| Crystal | Symmetry | Case | Theory | Result | experiment |
|---|---|---|---|---|---|
| UGeTe₄ | Cmc2₁ | - | r2SCAN+rVV10 | computed monolayer Eg,dir − Eg 0.07 eV; single-layer E_vac − E_VBM (E_vac − EF for a metal) 4.85 eV; ΔE_vac across an isolated layer 0.00 eV; computed bandgap difference ΔEg (isolated layer minus bulk crystal) -0.36 eV; areal magnetization of an isolated monolayer 0 μB per nm² | - |
| Sr2FeIrO6 | P-1 | - | r2SCAN | theoretical density 7.09 g/cm³; formation energy with respect to competing phases -17 meV per atom; cohesive energy (E_coh) 5.33 eV per atom; density of states at the Fermi energy 0.20 per eV per atom | - |
| pyrochlore La2Hf2O7 | Fd-3m | - | PBE0 | ΔEf -3.71 eV per atom | - |
| TlCuHf2Se5 | Cmcm | neutral Hf vacancy, Hf-rich | r2SCAN+rVV10 | formation energy 6.40 eV | - |
| In₂HgSe₂ | R3̄m | - | vdW-DF3-opt2 | ΔEf -0.35 eV per atom | - |
| BaInAlTe4 | P4/nbm | - | HSE06 | computed Eg (direct) 1.84 eV | - |
| Al₂BaSi₂ | I4/mmm | - | r2SCAN | G-modulus 25 GPa; Young's modulus of elasticity 65 GPa | - |
| MnNaCl₄ | C2/c | - | r2SCAN+rVV10 | E_exf 11.4 meV/Å² | - |
| LiZnPS4 | I-4 | - | r2SCAN | cell volume per atom 20.2 A^3/atom | volume = 20.96 Å³/atom (diffraction) |
| Ga₂Ni₃Nd | P6̄2m | - | r2SCAN | theoretical density 8.29 g/cm³; formation energy with respect to competing phases -10 meV per atom; density of states at the Fermi energy 0.65 per eV per atom | - |
| Sr23CuSn4O32 | P2/m | - | r2SCANh | ΔEf -2.68 eV per atom | - |
| C₂H₆P₂S₆ | P2₁/c | - | r2SCAN+rVV10 | theoretical density 1.88 g/cm³; formation energy with respect to competing phases 13 meV per atom; cohesive energy (E_coh) 3.64 eV per atom | - |